DFT results

Pt7In3 [C2/m, No. 12] by DFT-r2SCAN → calculated band gap 0.00 eV
CaIrO3-type MgSiO3 by LC-ωPBE → calculated band gap 13.17 eV; vs lab value: MgSiO3 (enstatite, Pbca): band gap = 8.8 eV (300 K, normal-incidence specular reflectance)
CdO [Fm-3m, No. 225] by vdW-DF3-opt2 → calculated band gap 0.00 eV; vs lab value: optical gap = 2.5 eV
Ta2Nb2MoP5 [P-6m2, No. 187], uniaxially strained by -0.75% along [11-20] by DFT-r2SCAN → calculated band gap 0.00 eV
MnPt2Pd8 [C2/m], no spin by DFT-HSE06 → calculated band gap 0.00 eV
Ga3B3As4P2 [P3m1, No. 156] by DFT-HSE06 → calculated band gap 0.90 eV
Ge2H4O2SSe [Pc], at 3 GPa by HSE06+D3 → calculated band gap 3.33 eV
Cs2NaLi2Br5 [P1, No. 1] by TASK → calculated band gap 7.47 eV
Ca2MoO5 [C2, No. 5] by optB88-vdW → calculated band gap 3.08 eV
CSe2 [Pbcn, No. 60], under an applied pressure of 2 GPa by SOGGA11-X → calculated band gap 3.96 eV
W2SO5 [P4mm, No. 99] by HSE12 → calculated band gap 1.97 eV
Cs4Mg2Cd2Sb3As [Fmm2, No. 42], under an applied pressure of 1.5 GPa by DFT-HSE06 → calculated band gap 0.87 eV
beta-V2O5 [P21/m], +1% uniaxial strain along [010] by r2SCAN+D3(BJ) → calculated band gap 1.71 eV; vs lab value: unstrained V2O5 (Pmmn): band gap = 2.2 eV (indirect)
AuBiAs [P2_13, No. 198] by DFT-HSE06 → calculated band gap 0.00 eV
C10H7N3 [P-1, No. 2], +2.4% isotropic strain within the (010) plane by r2SCAN+D3(BJ) → calculated band gap 2.47 eV
ZrGe2Si3N8 [Cc, No. 9] by DFT-HSE06 → calculated band gap 4.43 eV
Hg4Te2SSe [Cm, No. 8], same cell size and shape as Cd4Te2SSe by sX-LDA → calculated band gap 0.00 eV
Zr2SOH2Br2 [Pm] by mTASK → calculated band gap 3.44 eV
MgCdSe2 [Cm, No. 8] by r2SCAN0 → calculated band gap 3.42 eV
AuSn4Sb [R-3m] by r2SCAN+SOC → calculated band gap 0.00 eV
Sn4Si7C [Pm] by SG4 → calculated band gap 0.00 eV
Hf2NbAl [Cmcm, No. 63], uniaxially strained by -3% along [001] by MN12-SX → calculated band gap 0.00 eV
Hf [Pm-3n, No. 223] by DFT-HSE06 → calculated band gap 0.00 eV; vs lab value: Hf (P63/mmc): band gap = 0 eV (a metal, no gap)
ErNiGa5 [P4/mmm, No. 123], same cell size and shape as ScNiGa5 by DFT-PBEsol → calculated band gap 0.00 eV
WTiSSe3 [C2/m, No. 12], under an applied pressure of 1 GPa by r2SCAN+D3(BJ) → calculated band gap 0.00 eV
Co5Ni [Cmmm, No. 65], uniaxially strained by +0.8% along [100] by HSEsol → calculated band gap 0.00 eV
La2TaNbO8 [C2, No. 5], under biaxial strain of +1.6% in the (100) plane, other dimensions fixed by evGW0@r2SCAN → calculated band gap 6.01 eV
WSn2Se6 [P-6m2, No. 187] by r2SCAN+rVV10 → calculated band gap 0.00 eV
C24H15F6O8BiS8 [P-1, No. 2] by HSE06+D3 → calculated band gap 0.88 eV
Pb5Si10C [P3m1, No. 156], same cell size and shape as Sn5Si10C by HSEsol → calculated band gap 0.00 eV
SrIr2Si2 [I4/mmm, No. 139], uniaxially strained by -1.5% along [100] by r2SCAN+rVV10 → calculated band gap 0.00 eV
SnCd3SeTe3 [Amm2, No. 38], +4.5% shear, axes [100] and [010] by DFT-HSE06 → calculated band gap 0.54 eV